cubic CoSi (cobalt monosilicide) in Fm$\bar{3}$m
functional: LDA
remark: doubtful: it includes the strain energy of another functional's geometry
energy per atom referenced to the P213 structure: 768.3 meV/atom

alpha-magnesium orthosilicate, 4.5 GPa
functional: PBEsol
distance from magnesium to the furthest atom in its first coordination sphere: 2.178 Å
volumetric change: -3.281 %

HfNCl (hafnium nitride chloride), 2D sheet
functional: PBE
nearest-neighbor distance averaged over all atoms: 2.330 Å
distance between the outermost atomic planes: 6.228 Å
unit cell dimension a: 3.588 Å
mean bond length between the Cl site and its 12 nearest neighbours: 3.248 Å

hexagonal BaAu$_5$ in P6/mmm, [1$\bar{1}$00] axis strained uniaxially by +4.5%
functional: PBEsol
volume per atom: 22 Å3/atom
measured: unstrained BaAu5 (P6/mmm): volume 21.23 Å³/atom (diffraction)

Ta2Cl in C2/m
functional: PET-MAD-S 1.6 (machine-learned potential)
Hill shear modulus: 51.19 GPa
Young's modulus (Voigt–Reuss–Hill average): 135.5 GPa
Poisson's ratio (Hill): 0.323
isotropic aggregate V$_P$: 3.918 km s⁻¹
v$_t$ (polycrystal): 2.002 km s⁻¹
Debye temperature (elastic): 258.6 K

trigonal In$_2$GaSb$_3$ in P3m1
functional: PET-OMat-S (machine-learned potential)
elastic tensor component C$_{44}$: 16.49 GPa

monoclinic CoPt$_3$Ni$_4$Si$_8$ in Cm, [001] axis strained uniaxially by -1%
functional: SevenNet-0 (machine-learned potential)
volume per atom: 13 Å3/atom

orthorhombic InAl$_5$P$_6$ in Pmm2
functional: PBEsol
B$_0$: 83 GPa

hexagonal Ni$_7$Al$_2$Pb$_2$ in P$\bar{6}$m2
functional: LDA
remark: doubtful: it includes the strain energy of another functional's geometry
formation energy from the elements: 0.0 eV/atom

tetragonal MnCoPdFe in P4mm
functional: MACE-MPA-0 (machine-learned potential)
volume per atom: 13 Å3/atom

Si2CSn in Pmm2
functional: optB86b-vdW
remark: doubtful: it includes the strain energy of another functional's geometry
formation energy from the elements: 0.4 eV/atom

monoclinic CdHg$_2$Te$_3$ in C2, [100] axis strained uniaxially by +0.75%
functional: PET-OMAD-S (machine-learned potential)
volume per atom: 30 Å3/atom